| Crystal | Symmetry | System | Theory | Result | measured |
|---|---|---|---|---|---|
| Zr2Au3 | P4/nmm | - | PBEsol | bulk modulus K 159 GPa | - |
| AgCuZnSnTe4 | I-4 | - | r2SCAN+rVV10 | calculated electronic band gap 0.46 eV | - |
| SmGd3Al4O12 | Pm | neutral Al-site vacancy (VAl), aluminum chemical potential at its upper limit | r2SCAN | defect formation enthalpy ΔHf 12.97 eV | - |
| hexagonal barium monoaluminate | P6_3 | Ag interstitial (Ag_i) | the study of a defect (r2SCAN, against HSE06's band edges) | defect formation energy E_f (EF at midgap, most favorable chemical potentials) 1.67 eV; interstitial incorporation energy of silver from its elemental phase, with the Fermi level at the centre of the band gap 1.67 eV | - |
| LiDy4Se5 | I4/m | - | r2SCAN | crystal density 7.54 g/cc; decomposition energy (negative if stable) 1 meV per atom; N(EF) 0.30 per eV per atom | - |
| BaGa2B2O7 | Cmcm | - | an estimate of Ce³⁺'s light (PBEsol ΔSCF and a learned potential's force constants, scaled to measurement) | estimated Ce³⁺ 5d→4f emission energy 4.16 eV | - |
| Ni2NbIn(110) surface | Fm-3m | - | RPBE | *CO adsorption energy ΔE from RPBE -1.67 eV | - |
| Fe3Ga2Ge4 | Cmcm | NM calculation | r2SCAN | heat of formation 0.15 eV/atom | - |
| ZrAl8C7 | R-3m | - | HSE06 | volume per atom 11.6 A^3/atom | - |
| BaSrMgTeO6 | F-43m | - | HSE06 | calculated Eg^dir 4.34 eV; crystal density 6.08 g/cc; decomposition energy (negative if stable) 10 meV per atom | - |
| Sr2PdZn | Amm2 | - | r2SCAN+rVV10 | crystal density 5.00 g/cc; decomposition energy (negative if stable) 10 meV per atom; cohesive energy per atom 2.94 eV/atom; N(EF) 0.53 per eV per atom | - |
| α-NaVO3 | C2/c | - | HSE06 | calculated Eg^dir 4.90 eV | band gap 3.1 eV (powder, 295 K, diffuse reflectance) |